{"formula": "GeSi5", "sg": "C2/m, #12", "case": "point defect P_Si (site 2 of 5), 1/30 substitution", "xc": "GGA-PBEsol", "unit-cell parameter a [Å]": 14.27, "b lattice parameter [Å]": 3.854, "length of lattice vector c [Å]": 9.191, "mean dopant-site bond length (CN = 4) [Å]": 2.354, "lattice volume change on a per-atom basis [%]": -0.577}
{"formula": "GaAl3O6", "sg": "Cm, #8", "case": "neutral point defect V_O (site 1 of 6), 30-atom host supercell", "xc": "PBEsol+D3", "calculated widest gap in the density of states around EF [eV]": 2.305, "calculated highest occupied to lowest unoccupied eigenvalue gap [eV]": 2.305, "observed": "GaAl3O6 (alloy, R-3c): band gap 7.88 eV (film, XPS energy-loss onset)"}
{"formula": "gallium monosulfide", "sg": "R-3m, #166", "case": "2D form, 1-layer", "xc": "r2SCAN+D3(BJ)", "remark": "doubtful: it includes the strain energy of another functional's geometry", "formation energy [eV per atom]": -0.77}
{"formula": "Sn2PbS3", "sg": "P-3m1, #164", "xc": "optB86b-vdW", "remark": "doubtful: it includes the strain energy of another functional's geometry", "formation energy [eV per atom]": -0.62}
{"formula": "(100) Al6P3As2Sb surface", "sg": "C2, #5", "case": "12.0 Å thick", "xc": "GGA-PBE", "calculated minimum vertical band gap [eV]": 0.870}
{"formula": "zirconium mononitride", "sg": "I4/mmm, #139", "case": "point defect W_Zr, 1-in-16 doping, with -0.75% equibiaxial strain parallel to (001)", "xc": "LDA", "remark": "doubtful", "electronic density of states near the Fermi level (within about 0.4 eV) [states/eV per atom]": 0.323}
{"formula": "silicon(IV) selenide", "sg": "Fdd2, #43", "xc": "LAK", "effective mass of electrons [m_e]": 2.15}
{"formula": "(010) Pt3NiSi4 surface", "sg": "P2_1/m, #11", "case": "7.1 Å thick", "xc": "GGA-PBEsol", "work function φ [eV]": 4.80}
{"formula": "WMoTe4", "sg": "Cm, #8", "case": "2D form, 1-layer", "xc": "HSE06@PBE", "CBM depth below vacuum [eV]": 3.35}
{"formula": "(110) MgHfN2 surface", "sg": "I-42d, #122", "case": "6.9 Å thick", "xc": "GGA-PBE", "calculated Eg [eV]": 1.12}
{"formula": "SiGe", "sg": "Pm, #6", "case": "neutral point defect H_i, in the germanium-rich limit, using a cell of 32 atoms", "xc": "PET-MAD-S 1.6 (machine-learned potential)", "defect formation enthalpy ΔHf [eV]": 1.30}
{"formula": "Ca2Ge", "sg": "Pnma", "case": "(010) surface, 4.8 Å film", "xc": "r²SCAN", "remark": "doubtful", "work function φ [eV]": 2.12}
{"formula": "Sn3Se5S", "sg": "R3, #146", "case": "2D form, 1-layer", "xc": "PBE+D3(BJ)", "energy of cleavage [J m-2]": 0.35}
{"formula": "vanadium(IV) oxide", "case": "thin film exposing the (100) face, ~11 Å thick, outermost O replaced by Se", "xc": "GGA-PBE", "work function φ [eV]": 5.12}
{"formula": "MgHgZn2S4", "sg": "P3m1, #156", "case": "point defect N_S (next to 1 Hg and 3 Zn), doped with 25% nitrogen", "xc": "RPBE", "calculated widest gap in the density of states around EF [eV]": 0.950, "calculated highest occupied to lowest unoccupied eigenvalue gap [eV]": 0.000}
{"formula": "fcc zirconium", "xc": "r²SCAN", "V/N [Å³/atom]": 23.3, "observed": "Zr (Im-3m): volume 23.72 Å³/atom (diffraction)"}
{"formula": "(010) Ge5SSeTe3 surface", "sg": "Cm, #8", "case": "4.1 Å thick", "xc": "PBE0@PBE", "CBM depth below vacuum [eV]": 3.43}
{"formula": "YScAlN3", "sg": "Pm", "case": "neutral N vacancy (site 3 of 6), 24-atom cell, from the pure elements", "xc": "SCAN", "remark": "doubtful: it includes the strain energy of another functional's geometry", "defect formation enthalpy ΔHf [eV]": 3.88}
{"formula": "Li2GaPTe", "case": "(110) film, about 10 Å thick (on the ordered crystal's own axes), with Na for the outermost Li", "xc": "revPBE", "remark": "doubtful", "electronic density of states near the Fermi level (within about 0.2 eV) [states/eV per atom]": 0.128}
{"formula": "(001) rutile stannic oxide surface", "sg": "P4_2/mnm, #136", "case": "8.1 Å thick", "xc": "GGA-PBEsol", "remark": "doubtful: it includes the strain energy of another functional's geometry", "E_surf [J m-2]": 2.06}
{"formula": "(11-20) V2CSi surface", "sg": "R-3m, #166", "case": "7.2 Å thick", "xc": "GGA-PBEsol", "work function φ [eV]": 3.96}
{"formula": "NbW3Se8", "sg": "Pmm2", "case": "Bi substituting for W (site 3 of 3), 1 in 6", "xc": "MACE-MPA-0 (machine-learned potential)", "remark": "doubtful: it includes the strain energy of another functional's geometry", "substitutional energy [eV]": 3.48}
{"formula": "Sr2SnS4", "sg": "Ama2, #40", "case": "neutral point defect V_Sr (6-fold site), 28-atom host supercell", "xc": "GGA-PBE", "average outward movement of the atoms coordinating the defect site [Å]": 0.269, "largest displacement of a host atom [Å]": 0.690}
{"formula": "Al4TeSe2S", "sg": "P3m1, #156", "xc": "HSE06@PBE", "calculated widest gap in the density of states around EF [eV]": 1.172, "calculated highest occupied to lowest unoccupied eigenvalue gap [eV]": 1.172}
{"formula": "W2S3Se", "sg": "Pm", "case": "sheet, 2 layers", "xc": "PET-OMat-S+D3(BJ) (machine-learned potential)", "energy of cleavage [J m-2]": 0.53}
{"formula": "wolframite InTaO4", "sg": "P2/c", "xc": "optB86b-vdW", "remark": "doubtful: it includes the strain energy of another functional's geometry", "formation energy [eV per atom]": -2.56}
{"formula": "Mo4SSe3Te4", "sg": "P3m1, #156", "case": "point defect Sb_Te (site 3 of 4), 1/12 substitution", "xc": "PBE+D3(BJ)", "calculated highest occupied to lowest unoccupied eigenvalue gap [eV]": 0.000}
{"formula": "W3MoSe8", "sg": "P-6m2, #187", "case": "point defect P_Se (site 2 of 4), 1/32 substitution", "xc": "rVV10", "substitutional energy [eV]": 1.02}
{"formula": "AlIn4As3Sb2", "sg": "Cm, #8", "xc": "GGA-PBEsol", "formation energy [eV per atom]": -0.16}
{"formula": "Be3ZnO4", "sg": "Amm2, #38", "case": "neutral point defect V_Zn, 32-atom supercell, referenced to the pure elements", "xc": "GGA-PBE", "defect formation enthalpy ΔHf [eV]": 4.56}
{"formula": "M'-yttrium orthotantalate", "sg": "P2/c, #13", "xc": "GGA-PBE", "unit-cell parameter a [Å]": 5.145, "b lattice parameter [Å]": 5.536, "length of lattice vector c [Å]": 5.333, "∠(a, c) of the conventional cell [degrees]": 96.45, "observed": "a = 5.11, c = 5.292 Å (XRD, on the paper's own axes)"}
{"formula": "rock-salt HfN", "sg": "Fm-3m", "case": "(001) surface, 6.8 Å film", "xc": "GGA-PBE", "mean distance to the closest neighbouring atom [Å]": 2.210, "z_max − z_min of the slab's atomic positions [Å]": 4.730, "smallest interatomic separation [Å]": 2.142}